Computed values

| formula | symmetry | case | theory | remark | computed band gap [eV] | measured |
|---|---|---|---|---|---|---|
| In₄P₃As | Pmm2, orthorhombic | - | GW (G0W0 from PBE) | - | 1.00 | - |
| SnGeSi2O8 | Pm | +2% biaxial strain in the (010) plane, other dimensions held | HSE06@PBE | - | 3.42 | - |
| ZrTaNb₄N₆ | P3m1, trigonal | pressure: 5 GPa | LDA | - | 0.00 | - |
| Ti₂CO₆ | C222, orthorhombic | - | PBE+U | - | 3.24 | - |
| WMoSSe₃ | P3m1, trigonal | -2% equibiaxial strain in (0001) | GW (G0W0 from PBE) | - | 1.19 | - |
| InAl3N4 | P3m1 | - | GW (G0W0 from PBEsol) | - | 2.41 | - |
| Hf2SSe3 | - | sheet | SCAN | - | 0.98 | - |
| LiPt₇ | Fm3̄m, cubic | - | GGA-PBEsol | - | 0.00 | - |
| BaSnS₃ | P6₃/mmc, hexagonal | - | HSE03 | - | 1.02 | - |
| BC₂N | Pmm2, orthorhombic | - | HSE06@PBE | - | 2.83 | BC2N (phase not stated): band gap = 2.0 eV |
| SnSiO₄ | P2₁/c, monoclinic | pressure: 2 GPa | mBJ | - | 3.66 | - |
| HfSnO₄ | I4₁/a, tetragonal | - | HSE06@PBE | - | 4.83 | - |
| Al₃NO₃ | R3̄m, rhombohedral | under uniaxial strain of +2% in the [0001] direction | TASK | - | 6.24 | - |
| Pb3Se2Te | Immm | - | HSE | - | 0.88 | - |
| Na₂Si₂Se₅ | Cmcm, orthorhombic | - | HSE06@PBE | - | 3.52 | - |
| cubic caesium lead iodide | - | - | GW (G0W0 from PBE) | - | 2.16 | - |
| Pb2Sb2O5 | P-3m1 | - | LAK | - | 0.27 | - |
| TeSe₅ | C2, monoclinic | - | GW (G0W0 from PBE) | - | 1.29 | - |
| VSn₄S₉Se | P3m1, trigonal | +2.4% equibiaxial strain in (0001) | PBE+D3(BJ) | - | 0.00 | - |
| Pb₂ZrTiO₆ (lead zirconate titanate 50/50) | I4mm, tetragonal | under uniaxial strain of +2% in the [100] direction | BLYP | - | 2.29 | - |
| FeIrNi | Imm2, orthorhombic | - | GGA-PBEsol | not the ground state; doubtful | 0.00 | - |
| Cr₂AgTe₄ | Fd3̄m, cubic | +0.5% equibiaxial strain in (001) | vdW-DF-cx | - | 0.00 | - |
| CuCoPtNi | Pmmm | +0.75% biaxial strain in the (100) plane | LDA | - | 0.00 | - |
| Co₂LaTaN₄ | I4̄m2, tetragonal | pressure: 6 GPa | GGA-PBEsol | - | 0.00 | - |
| Ba₄Bi₃ | I4̄3d, cubic | -0.75% equibiaxial strain in (111) | r²SCAN | - | 0.00 | - |
| 2H-tungsten(IV) selenide | P6₃/mmc, hexagonal | +0.75% equibiaxial strain in (0001) | GW (G0W0 from PBE) | - | 1.33 | unstrained WSe2 (2H, P63/mmc): band gap = 1.2 eV |
| TiGe₃O₈ | C2/m, monoclinic | +1% equibiaxial strain in (010) | GGA-PBE | - | 1.61 | - |
| Nb₂O₅ (niobia) | Cmmm, orthorhombic | - | PBE0@PBE | - | 4.06 | Nb2O5 (amorphous): band gap = 3.4 eV |
| Pb₂ScNbO₆ (PSN) | P4/mmm, tetragonal | - | GGA-PBE | - | 1.44 | Pb2ScNbO6 (alloy, Pm-3m): band gap = 3.2 eV (optical absorption edge) |
| CaCrF₄ | I4/mcm, tetragonal | ferromagnetic | HSE | - | 4.40 | - |
| Tl₃Ge | P6₃/mmc, hexagonal | - | GGA-PBE | doubtful: it relaxed to a cell whose proportions differ from the given one's by over 8% | 0.00 | - |
| BaTiO₂S | P4/mmm, tetragonal | - | GW (G0W0 from PBE) | doubtful: the step to a band edge, which was taken from another method's bands, may not hold here | 1.57 | - |